Within PBE, MnP-type ZrTe [Pnma, No. 62] is found to have a volume of 25 Å³/atom. As measured, it has a volume of 24.20 Å³/atom (293 K, diffraction).